{"compound": "Na₂Ta₃S₈", "space_group": "No. 12", "method": "r²SCAN", "volume [Å³/atom]": 22.6}
{"compound": "Ba₂YBiO₆", "space_group": "No. 12", "method": "r²SCAN", "volume [Å³/atom]": 15.9, "experiment": "Ba2YBiO6 (Fm-3m): volume = 15.73 Å³/atom (diffraction)"}
{"compound": "RbNaHfTe₃", "space_group": "No. 15", "method": "r²SCAN+rVV10", "volume [Å³/atom]": 36.6}
{"compound": "SrRhSn2", "space_group": "Cmcm", "method": "r²SCAN", "volume [Å³/atom]": 24.5}
{"compound": "TiAg3Zn4", "space_group": "P4/mmm", "method": "r²SCAN", "volume [Å³/atom]": 15.5}
{"compound": "K₂YNb₆Cl₁₈", "space_group": "No. 148", "method": "r²SCAN", "volume [Å³/atom]": 24.0}
{"compound": "K₃Zn₂MnF₉", "space_group": "No. 123", "method": "r²SCAN+U", "volume [Å³/atom]": 13.8}
{"compound": "Ce₆Mg₂₃Si", "space_group": "No. 225", "method": "r²SCAN", "volume [Å³/atom]": 25.8, "experiment": "volume = 25.86 Å³/atom (298 K, diffraction)"}
{"compound": "Dy₃Fe₂Si₃", "space_group": "No. 63", "method": "r²SCAN", "volume [Å³/atom]": 18.7}
{"compound": "YVF6", "space_group": "Fm-3m", "method": "r²SCAN+U", "volume [Å³/atom]": 17.4}
{"compound": "Ba₂ScZrO₆", "space_group": "No. 225", "method": "r²SCAN", "volume [Å³/atom]": 14.8}
{"compound": "ZnCr₂(SeO₃)₄", "space_group": "No. 7", "method": "r²SCAN+U", "volume [Å³/atom]": 13.6}
{"compound": "Sc₂FeSi₂", "space_group": "No. 71", "method": "r²SCAN", "volume [Å³/atom]": 16.3}
{"compound": "LiAg3Pt2O6", "space_group": "C2/m", "method": "r²SCAN", "volume [Å³/atom]": 12.6}
{"compound": "SrSnS₂F", "space_group": "No. 129", "method": "r²SCAN", "volume [Å³/atom]": 21.4}
{"compound": "Sr₂InGa₇", "space_group": "No. 115", "method": "r²SCAN", "volume [Å³/atom]": 21.9}
{"compound": "Cs₂PaCl₆", "space_group": "No. 164", "method": "r²SCAN+rVV10", "volume [Å³/atom]": 32.1}
{"compound": "La₂RhSi", "space_group": "No. 38", "method": "r²SCAN", "volume [Å³/atom]": 25.1}
{"compound": "Zr₃Ir₂AuZn₃", "space_group": "No. 189", "method": "r²SCAN", "volume [Å³/atom]": 17.3}
{"compound": "La₃Sc₂S₇", "space_group": "No. 8", "method": "r²SCAN", "volume [Å³/atom]": 23.4}
{"compound": "Rb₂Na₃InI₆", "space_group": "No. 12", "method": "r²SCAN+rVV10", "volume [Å³/atom]": 39.0}
{"compound": "MnFePt₃", "space_group": "No. 15", "method": "r²SCAN", "volume [Å³/atom]": 14.6}
{"compound": "Li₄CeP₂", "space_group": "No. 166", "method": "r²SCAN", "volume [Å³/atom]": 16.7}
{"compound": "NaLaEuF6", "space_group": "P3", "method": "r²SCAN", "volume [Å³/atom]": 14.1}
{"compound": "ScAu₂Ga", "space_group": "No. 194", "method": "r²SCAN", "volume [Å³/atom]": 18.4}
{"compound": "K₂YPuO₄", "space_group": "No. 10", "method": "r²SCAN", "volume [Å³/atom]": 16.7}
{"compound": "Mn₄FeNi₁₅", "space_group": "No. 123", "method": "r²SCAN", "volume [Å³/atom]": 11.1}
{"compound": "Nb₆GaC₄", "space_group": "No. 63", "method": "r²SCAN", "volume [Å³/atom]": 13.0}
{"compound": "MgOs₂O₆", "space_group": "No. 136", "method": "r²SCAN", "volume [Å³/atom]": 10.8}
{"compound": "GaTa₂V₂Se₈", "space_group": "No. 44", "method": "r²SCAN", "volume [Å³/atom]": 21.9}
{"compound": "Tl₂PaTaO₈", "space_group": "No. 65", "method": "r²SCAN", "volume [Å³/atom]": 14.1}
{"compound": "Pb6In10S21", "space_group": "C2/m", "method": "r²SCAN", "volume [Å³/atom]": 23.0, "experiment": "volume = 22.65 Å³/atom (diffraction)"}